1. monoclinic LiHgBr3 in C2/m, -0.5% biaxial strain in the (001) plane: PBEsol+D3(BJ) cell volume per atom 26.0 Å^3/atom
2. triclinic CuNb2S5O in P1, +4.5% uniaxial strain along [010]: HSE12s cell volume per atom 22.0 Å^3/atom
3. hexagonal Sr2PdAl2Ga in P-6m2: DFT-LDA cell volume per atom 24.3 Å^3/atom
4. orthorhombic ordered In0.25Al0.75P0.75As0.25 in Pmm2, -0.75% biaxial strain in the (001) plane: DFT-LDA cell volume per atom 21.5 Å^3/atom
5. pyrite PtP2: PET-OMAD-S (machine-learned potential) cell volume per atom 15.4 Å^3/atom; vs measured: volume 15.40 Å³/atom (diffraction)
6. Mg6AlGa in P4/mmm: PET-OMat-S (machine-learned potential) cell volume per atom 20.8 Å^3/atom
7. trigonal Nb2WRuC4 in P3m1: GGA-PBEsol cell volume per atom 10.6 Å^3/atom
8. Sr2SbH in P4/nmm: WC cell volume per atom 26.4 Å^3/atom
9. InGeScTe3 in C2: DFT-LDA cell volume per atom 27.3 Å^3/atom
10. trigonal Ba3NbSn2O9 in P-3m1: HSE cell volume per atom 14.5 Å^3/atom
11. trigonal CdO in P3m1: r2SCAN+D3(BJ)-ATM cell volume per atom 16.2 Å^3/atom; vs measured: CdO (Fm-3m): volume 12.95 Å³/atom (diffraction)
12. tetragonal AuAgIn4 in P4/mmm: optPBE-vdW cell volume per atom 25.7 Å^3/atom
13. monoclinic ordered MgSe0.125S0.125Te0.75 in Pm, -1% uniaxial strain along [010]: HSE cell volume per atom 31.1 Å^3/atom
14. monoclinic Be5NbO6 in C2/m: r2SCAN+D3(BJ)-ATM cell volume per atom 7.8 Å^3/atom
15. orthorhombic MgRuIn in Pmmm: DFT-LDA cell volume per atom 19.5 Å^3/atom
16. Mg5CdTe6 in Pm: PBEsol+D3(BJ) cell volume per atom 33.0 Å^3/atom
17. AlBAs2 in P-4m2: PET-MAD-S 1.6 (machine-learned potential) cell volume per atom 18.2 Å^3/atom
18. Li3AgTe in P63/m: SevenNet-l3i5 (machine-learned potential) cell volume per atom 23.2 Å^3/atom
19. tetragonal CuAlSnSe4 in I-4, -2% biaxial strain in the (001) plane: r²SCAN cell volume per atom 24.6 Å^3/atom
20. Cs2PtF4Cl2 in I4/mmm, -1% uniaxial strain along [001]: r²SCAN cell volume per atom 22.8 Å^3/atom
21. rhombohedral Pb3Zn2S2Se3 in R3m: r2SCAN+rVV10 cell volume per atom 23.9 Å^3/atom
22. rhombohedral Sb4Se3 in R-3m, at 2 GPa: r2SCAN+D3(BJ) cell volume per atom 26.9 Å^3/atom
23. Ga4P3As in P3m1: PET-MAD-S 1.6 (machine-learned potential) cell volume per atom 20.9 Å^3/atom
24. orthorhombic MgNiAl2 in Cmcm: r²SCAN cell volume per atom 15.5 Å^3/atom